First-principles data

Co1 Ni3 Se4 (space group P-43m, cubic) by PET-OMat-S (machine-learned potential) → formation energy from the elements -0.24 eV atom⁻¹
zvyagintsevite (Pd3Pb) by DFT (PBEsol) → formation energy from the elements -0.30 eV atom⁻¹ [lab value: formation enthalpy = -118 kJ/mol, or -0.307 eV per atom (give or take 0.032, by direct synthesis calorimetry)]
vanadium monoboride (VB) (space group Pnma, orthorhombic) by DFT (PBEsol) → cell volume per atom 8.9 Å^3/atom [lab value: VB (Cmcm): volume = 9.16 Å³/atom (295 K, diffraction)]
Ag1 H4 Li3 S2 Se2 (space group P1, triclinic), 1 + 1 superlattice by DFT (PBEsol) → hole effective mass m_h* harmonically averaged over directions 0.759 m₀, maximum zone-centre vibrational frequency of the computational cell 2563 cm^-1
SrLi2O2 (space group I41/amd) by vdW-DF2 → effective mass of electrons 0.44 m₀
Al2 Ga1 In1 Mn4 (space group P4/mmm, tetragonal), 1 + 1 superlattice by DFT (PBEsol) → formation energy from the elements -0.08 eV atom⁻¹
Cd1 Hg1 Mg1 Se4 Zn1 (space group Pmm2, orthorhombic), 1 + 1 superlattice by r2SCAN meta-GGA → cell volume per atom 26.8 Å^3/atom
MnFeNi4GaSi (space group P4/mmm), 3 + 3 superlattice by HSE06 hybrid DFT → magnetization M 1.09 μB/atom
Fe1 Mn1 Mo1 V4 W1 (space group Pmm2, orthorhombic), 1 + 1 superlattice by rVV10 → electronic DOS in a window of about ±0.4 eV centered on the Fermi energy 0.744 states/eV per atom
germanium disulphide (GeS2) (space group P21/c, monoclinic) by MACE-MPA-0+D3(BJ) (machine-learned potential) (remark: doubtful: it relaxed to a cell whose proportions differ from the given one's by over 8%) → cell volume per atom 24.3 Å^3/atom [lab value: GeS2 (I-42d): volume = 22.88 Å³/atom (diffraction)]
Cu3 Li1 (space group I4/mmm, tetragonal) by HSE06 hybrid DFT → formation energy from the elements -0.03 eV atom⁻¹
As2 Hg1 Mg2 (space group P3m1, trigonal) by HSEsol → calculated energy band gap 0.39 eV